crystal, symmetry, system, theory, remark, result, measured
CsMnF4, #85, "neutral F vacancy (3-fold site), 24-site supercell", r2SCAN+rVV10, doubtful, computed widest DOS gap near the Fermi level EF 0.775 eV, -
InGa3Al3As7, #8, "neutral Al antisite on the Ga site (site 3 of 3), 42-site supercell", HSE06, -, computed widest DOS gap near the Fermi level EF 1.185 eV; computed HOMO-LUMO gap 1.185 eV, -
thortveitite (Sc2Si2O7), #12, "Br dopant on an O site (site 3 of 3), 1 out of 21", AM05, -, computed widest DOS gap near the Fermi level EF 4.067 eV; computed HOMO-LUMO gap 0.000 eV, -
Al6N3P2As, #6, -, HSE06, -, computed widest DOS gap near the Fermi level EF 0.449 eV; computed HOMO-LUMO gap 0.449 eV, -
MgCdHgTe3, #115, "vanadium dopant on a Cd site, 1 out of 4", HSE06, -, computed widest DOS gap near the Fermi level EF 0.737 eV; computed HOMO-LUMO gap 0.737 eV; net spin magnetization integrated over the cell 3 μ_B; largest atomic spin magnetic moment 2.610 μ_B, -
Ca2BiSbO6, #148, -, r2SCAN, -, computed widest DOS gap near the Fermi level EF 3.122 eV; computed HOMO-LUMO gap 3.122 eV, -
Si5Ge4Sn, C2, -, optB88-vdW, -, computed widest DOS gap near the Fermi level EF 0.549 eV; computed HOMO-LUMO gap 0.549 eV, -
GaS, #166, "Pb dopant on a S site, 1 out of 14", GW (G0W0 from r2SCAN), -, computed widest DOS gap near the Fermi level EF 0.872 eV; computed HOMO-LUMO gap 0.872 eV, "GaS (3-layer polytype, R-3m): band gap 2.55 eV (film, room-temperature photoluminescence)"